{"formula": "V3CP", "sg": "Cmcm", "case": "+0.5% biaxial strain in the (001) plane", "xc": "EV93", "DOS within ~0.2 eV of EF [states/eV per atom]": 0.740}
{"formula": "Sr2CuZn2Sb3", "sg": "P63/mmc", "xc": "GAM", "E_f [eV atom⁻¹]": -0.26}
{"formula": "tetragonal LuMgSn2", "sg": "P4/nmm, No. 129", "xc": "WC", "average volume per atom [Å3/atom]": 23.7}
{"formula": "C8H5ClAs4", "sg": "P-1", "xc": "PET-OMat-S+D3(BJ) (machine-learned potential)", "remark": "doubtful: it relaxed to a cell whose proportions differ from the given one's by over 8%; without LO-TO splitting", "highest Γ-point phonon frequency [cm⁻¹]": 3098}
{"formula": "cubic Li3SbO4", "sg": "P-43n, No. 218", "xc": "PBEsol", "average volume per atom [Å3/atom]": 11.0, "lab value": "Li3SbO4 (P2/c): volume 9.49 Å³/atom (293 K, diffraction)"}
{"formula": "MnFe3Ni12", "sg": "P4/mmm", "case": "+0.5% uniaxial strain along [110]", "xc": "r2SCAN", "net spin moment [Bohr magnetons per atom]": 1.35}
{"formula": "tetragonal Y2OsPt3Si4", "sg": "P-4m2, No. 115", "case": "+2.4% biaxial strain in the (001) plane, other dimensions held", "xc": "r2SCAN", "DOS within ~0.2 eV of EF [states/eV per atom]": 0.289, "strain energy Es [meV atom⁻¹]": 23.11, "mean in-plane stress (negative in compression) [GPa]": 8.626}
{"formula": "trigonal Hf2NiCu3AlGa", "sg": "P3m1, No. 156", "xc": "r2SCAN", "DOS within ~0.4 eV of EF [states/eV per atom]": 0.396}